According to HSE06, the CsAcS₂ (112̄0) surface [R3m] (6.6-Å-thick slab) has an average nearest-neighbor distance of 2.978 Å, a slab thickness d between the centres of the outermost atoms of 5.048 Å and a min. internuclear distance of 2.814 Å.
At the HSE06 level, the (101) surface of ScCuOS [P4/nmm] (6.6 Å film) shows an E_vac − E_CBM of 2.77 eV.
According to HSE06, Re substituting for Sn in Sr2SnO4 [Cmce] (1 in 4) has a calculated largest spacing between adjacent energy levels near the Fermi level of 2.513 eV, a calculated energy separation between the highest filled and lowest empty states of 2.513 eV and a total spin moment ms of the cell of 3 Bohr magnetons. In experiments on undoped Sr2SnO4 (Cmce), the optical gap is 4.6 eV (roughly, at an unstated temperature, by optical absorption).
At the PBEsol level, Sr2LaCoMnO7 [I4mm] shows a unit-cell parameter a of 3.794 Å and a cell length c of 19.78 Å.
At the LDA level, GaAl4As2Sb3 [R3m] (remark: doubtful: it includes the strain energy of another functional's geometry) shows a formation enthalpy of -0.27 eV atom⁻¹.
According to PBEsol+DMFT, cobalt on the iridium site (Co_Ir) (site 2 of 2) in VCrIr₆ [P6̄m2] (site fraction 1/18) has a maximum PM-phase persistent d-shell moment of 0.378 Bohr magnetons and a largest instantaneous d-shell magnetic moment of 2.072 Bohr magnetons.
According to PBEsol+DMFT, a film, in (101̄0) orientation, of TaCrAlC (approximately 8 Å thick, indexed in the unit cell of the ordered structure) has a maximum PM-phase persistent d-shell moment of 2.321 Bohr magnetons and a largest instantaneous d-shell magnetic moment of 2.929 Bohr magnetons.
According to TM, Hf₂ZrNbS₈ [P3m1] has a density of states within about 0.4 eV of the Fermi energy of 0.226 states/eV per atom.
According to vdW-DF-cx, a neutral tin antisite on the magnesium site (Sn_Mg) (13-fold site) in Mg₆CoSn₂ [P6̄2m] (27-atom simulation cell) has a density of states within about 0.4 eV of the Fermi energy of 0.408 states/eV per atom, a spin polarization P close to the Fermi level of -2.91 % and a maximum spin magnetic moment on a single atom of 0.795 Bohr magnetons.
According to PET-OMat-S (machine-learned potential), the (11-20) surface of MoRu4Co [P-6m2] (5.4 Å film) has an E_surf of 2.79 J m-2.
At the r²SCAN+rVV10 level, a neutral missing iron atom (v_Fe) in CaLaFe₂O₆ [R32] (40-atom simulation cell) (remark: doubtful) shows a density of states within about 0.4 eV of the Fermi energy of 0.142 states/eV per atom and a spin polarization P close to the Fermi level of 16.39 %.
According to LDA, a neutral gallium antisite on the antimony site (Ga_Sb) in Ga₃AlP₂Sb₂ [C2] (32-site supercell, all Δμ = 0 relative to the elemental phases) (remark: doubtful: it includes the strain energy of another functional's geometry) has a formation energy of 1.63 eV.
According to HSE06, Na₆TeSeH₂ [Fm3̄m] has a calculated Eg of 3.59 eV.
At the GW (G₀W₀@r²SCAN) level, the KNa₂P (100) surface [Pmmn] (4.9-Å-thick slab) shows a calculated lowest direct bandgap of 1.491 eV.
At the PBEsol level, the (100) surface of MgCe2Ni2 [P4/mbm] (7.4 Å film) shows a workfunction of 2.90 eV.
At the PBEsol level, a neutral hydrogen interstitial defect (Hᵢ) in Sr₃HfV₂O₉ [P3̄m1] (30-atom simulation cell) shows a density of states within about 0.4 eV of the Fermi energy of 0.258 states/eV per atom, a spin polarization P close to the Fermi level of 39.43 %, a total spin moment ms of the cell of 2.594 Bohr magnetons and a maximum spin magnetic moment on a single atom of 0.642 Bohr magnetons.
According to AM05, BaZn₂ [Imma] (remark: doubtful: it includes the strain energy of another functional's geometry) has a formation enthalpy of -0.06 eV atom⁻¹.
According to HSE06, Ga5P3As2 [Cm] has a min. internuclear distance of 2.361 Å.
At the r²SCANh level, Hg₃Zn₃Se₄Te₂ [Cm] shows a calculated Eg of 0.77 eV.
At the rev-vdW-DF2 level, the Ta₆Nb₅ (100) surface [C2/m] (17.6-Å-thick slab) shows a calculated Eg of 0.00 eV.
According to r²SCAN, titanium on the antimony site (Ti_Sb) in Cu₃SbSe₄ [I4̄2m] (site fraction 1/4) has a density of states within about 0.4 eV of the Fermi energy of 0.410 states/eV per atom.
At the SevenNet-0 (machine-learned potential) level, the (11-20) surface of Ru3Ni [P-6m2] (8.0 Å film) shows an E_surf of 2.91 J m-2.
At the PBEsol level, the Nb₃Mo₂Ru (010) surface [Cmmm] (20.2-Å-thick slab) shows a density of states within about 0.2 eV of the Fermi energy of 0.715 states/eV per atom.
At the r²SCAN+SOC level, the Nb₃N (100) surface [Pnma] (8.2-Å-thick slab) shows an E_surf of 2.41 J m-2.